Calculations on InAuP2 [R3m] with PET-OMAD-S (machine-learned potential) yield a bulk modulus of 81 GPa.
With SevenNet-0 (machine-learned potential), we obtain for InAl2PAs2 [I-4m2, tetragonal] (at 0.5 GPa) a volume of 24 Å³/atom.
With MACE-MPA-0 (machine-learned potential), we obtain for La2WTe6 [R-3, rhombohedral] (at 1.5 GPa) (remark: doubtful: it relaxed to a cell whose proportions differ from the given one's by over 8%) a volume of 30 Å³/atom.
Calculations on SnZnO2 [P4/mmm, tetragonal] with PBE (remark: without LO-TO splitting) yield a top optical phonon of 159 cm-1.
Calculations on PNbS4 [I-4, tetragonal] (-1% biaxial strain in the (001) plane) with PBE yield a volume of 27 Å³/atom.
Calculations on a two-dimensional structure of tin diselenide (+2% biaxial strain in its plane) with PBE yield a lowest optical phonon at the zone centre (negative if imaginary) of 102.9 cm⁻¹.
Calculations on ordered GaP0.25As0.25Sb0.5 [I-4, tetragonal] with PBEsol+D3(BJ) yield a hole mass (harmonic mean over directions) of 0.104 m_e.
Calculations on bcc vanadium (at 10 GPa) with PET-OMAD-S (machine-learned potential) yield a volume of 12 Å³/atom. Measurements on V (Im-3m) at ambient pressure find a volume of 13.83 Å³/atom (298 K, diffraction).
Calculations on ScBN2 [Cmm2] with optB88-vdW yield an energy of formation of -0.7 eV/atom.
With PBE0, we obtain for BiIr2NbS8 [Pmn21, orthorhombic] (-2% biaxial strain in the (001) plane) a calculated smallest direct gap of 1.617 eV.
Calculations on B2 MnAu [Pm-3m, cubic] with PBE yield a density of states within about 0.4 eV of the Fermi level of 0.593 states/eV per atom and a largest spin moment on one atom of 3.880 μB. When MnAu (body-centred tetragonal, c/a < 1, P4/mmm) is measured, the ordered moment is 4.2 μB (for Mn).
Calculations on NiZnO4 [Amm2] with LDA yield a density of states within about 0.2 eV of the Fermi level of 0.449 states/eV per atom.
Calculations on WZrS3Se [P3m1, trigonal] (at 6 GPa) with rev-vdW-DF2 yield a lattice constant a of 3.386 Å, a lattice constant c of 11.31 Å, a density of 6.662 g/cm³, a mean distance to the nearest neighbour of 2.490 Å, a shortest distance from W to its first shell of neighbours of 2.424 Å and a longest distance from W to its first shell of neighbours of 2.566 Å.
With PBEsol, we obtain for TiGeO4 [Cmmm, orthorhombic] (at 5 GPa) (remark: doubtful) a mean electronic relative permittivity of 5.910.
With LDA, we obtain for SrMn2As2 [P-3m1] (remark: not the ground state) a volume of 19 Å³/atom.
With PBEsol, we obtain for a sheet of GaS a lattice constant a of 3.568 Å, a mean distance to the nearest neighbour of 2.331 Å and a height between the outermost atoms of 4.617 Å.
Calculations on lithium aluminum telluride [R-3m, rhombohedral] with SevenNet-l3i5 (machine-learned potential) yield a lowest optical phonon at the zone centre (negative if imaginary) of 49.87 cm⁻¹.
Calculations on Co2Cu [I4/mmm, tetragonal] with PBEsol yield a density of states within about 0.2 eV of the Fermi level of 1.334 states/eV per atom, a mean Fermi velocity of 2.496 10⁵ m/s, a spin polarisation near the Fermi level of -79.27 % and a largest spin moment on one atom of 1.689 μB.
Calculations on Ni2Cu [P-3m1, trigonal] with PW91 yield a net moment of 0.3 μB/atom.
Calculations on nickel hydride [P42/mmc, tetragonal] with PET-OMAD-S (machine-learned potential) (remark: without LO-TO splitting) yield a top optical phonon of 1544 cm-1.
Calculations on Cu2NiTe3 [P-6m2, hexagonal] with PBE yield a largest spin moment on one atom of 0.126 μB.
With PBEsol, we obtain for Na3In [I4/mmm, tetragonal] (at 4 GPa) a volume of 24 Å³/atom.
Calculations on RuIr4Co3 [P2] (+6.75% shear strain between [001] and [010]) with PBEsol yield a mean distance to the nearest neighbour of 2.546 Å and a shortest distance from Ir to its first shell of neighbours of 2.537 Å.
Calculations on cubic perovskite calcium zirconate (at 3 GPa) with GW (G0W0@PBE) yield a calculated band gap of 5.1 eV.
With LDA, we obtain for ZnTe [P63mc] a calculated smallest direct gap of 1.310 eV. In the lab, ZnTe (zinc blende, F-43m) shows a band gap of 2.25 eV.
Calculations on MgCd2ZnS4 [P3m1] (+1% uniaxial strain along [1-100]) with BLYP yield a hole mass (harmonic mean over directions) of 0.496 m_e.
Calculations on MAX-phase Mo2GaC (+1.2% biaxial strain in the (0001) plane) with r²SCAN yield a lattice constant a of 3.097 Å, a lattice constant c of 12.90 Å, a density of 8.478 g/cm³, a mean distance to the nearest neighbour of 2.277 Å, a shortest distance from Mo to its first shell of neighbours of 2.121 Å and a longest distance from Mo to its first shell of neighbours of 2.121 Å. Experimentally, unstrained Mo2GaC (P63/mmc) has a = 3.01, c = 13.18 Å (powder) and a density of 8.79 g/cm³ (theoretical density from lattice parameters).
With PBEsol, we obtain for a sheet of MnFeBr4 (+4% uniaxial strain in its plane, at right angles to a shortest lattice vector) a lattice constant a of 3.679 Å, a lattice constant b of 6.736 Å, a mean distance to the nearest neighbour of 2.611 Å, a height between the outermost atoms of 2.948 Å, a shortest distance from Br to its first shell of neighbours of 2.587 Å and a longest distance from Br to its first shell of neighbours of 2.706 Å.
With SevenNet-0 (machine-learned potential), we obtain for Pt2NiCu9 [P4/mmm, tetragonal] (-3% biaxial strain in the (110) plane, other dimensions held) an energy relative to the unstrained cell of 28.72 meV/atom and a mean in-plane stress, positive in tension of -13.52 GPa.
With PET-OMat-S (machine-learned potential), we obtain for Na3AsSe4 [P-421c, tetragonal] (+2.25% biaxial strain in the (001) plane) a volume of 27 Å³/atom.
Calculations on Pr3LaCo8P8 [P4/mmm] with PBE yield an energy of formation of -1.0 eV/atom.
Calculations on Cu4Ti3Al [Im-3m, cubic] with EAM (force field) yield a lowest optical phonon at the zone centre (negative if imaginary) of -35.43 cm⁻¹.